* Cd2 Cl1 I5 Mn1 (space group Cm, no. 8), +3% strain along the [100] axis, no transverse cell relaxation: rVV10 (remark: without LO-TO splitting) maximum zone-center phonon frequency (no LO-TO splitting) 186 cm^-1
* SiP (space group R-3m), at 3 GPa: LDA (remark: without LO-TO splitting) maximum zone-center phonon frequency (no LO-TO splitting) 568 cm^-1; vs experiment: SiP (Cmc21) at ambient pressure: highest zone-centre phonon 554 cm⁻¹ (polarised Raman)
* GeSi6C (space group R3m), at 15 GPa: SevenNet-0 (machine-learned potential) (remark: without LO-TO splitting) maximum zone-center phonon frequency (no LO-TO splitting) 722 cm^-1
* Ge3 S2 Sn2 Te3 (space group Cm, no. 8), +1% strain along the [100] axis, no transverse cell relaxation: HSE06 (remark: without LO-TO splitting) maximum zone-center phonon frequency (no LO-TO splitting) 255 cm^-1
* V2Al (space group Cmcm), +2% biaxial strain in the (010) plane: PET-MAD-S 1.6 (machine-learned potential) (remark: without LO-TO splitting) maximum zone-center phonon frequency (no LO-TO splitting) 389 cm^-1
* SrAl4O7 (space group C2/c), +2% biaxial strain in the (001) plane, other dimensions held: r²SCAN (remark: without LO-TO splitting) maximum zone-center phonon frequency (no LO-TO splitting) 931 cm^-1
* In1 O4 Rb2 Tl1 (space group P2/m, no. 10), +2% equibiaxial strain in (010): GGA-PBEsol (remark: without LO-TO splitting) maximum zone-center phonon frequency (no LO-TO splitting) 439 cm^-1
* Ag1 Ga1 S1 Te1 (space group I2₁2₁2₁, no. 24): rev-vdW-DF2 (remark: without LO-TO splitting) maximum zone-center phonon frequency (no LO-TO splitting) 304 cm^-1
* Ga1 Li2 O4 Sc1 (space group I-4, no. 82): MACE-MPA-0 (machine-learned potential) (remark: without LO-TO splitting) maximum zone-center phonon frequency (no LO-TO splitting) 636 cm^-1
* Ga1 N3 Sc2 (space group I4/mmm, no. 139), at 3 gigapascals: r²SCAN (remark: without LO-TO splitting) maximum zone-center phonon frequency (no LO-TO splitting) 684 cm^-1
* Br1 I1 K4 O1 (space group I4mm, no. 107): r²SCAN (remark: without LO-TO splitting) maximum zone-center phonon frequency (no LO-TO splitting) 288 cm^-1
* Ag2Te2S (space group C2/m): r²SCAN (remark: without LO-TO splitting) maximum zone-center phonon frequency (no LO-TO splitting) 307 cm^-1